crystal & symmetry & case & method & computed E$_{gap}$ [eV] & observed \\
\hline
ZrTiO$_4$ & Cmmm & (001) biaxial strain, ε = +1% & MS2 & 2.5 & unstrained ZrTiO4 (alloy, Pbcn): band gap 3.65 eV (diffuse reflectance at room temperature) \\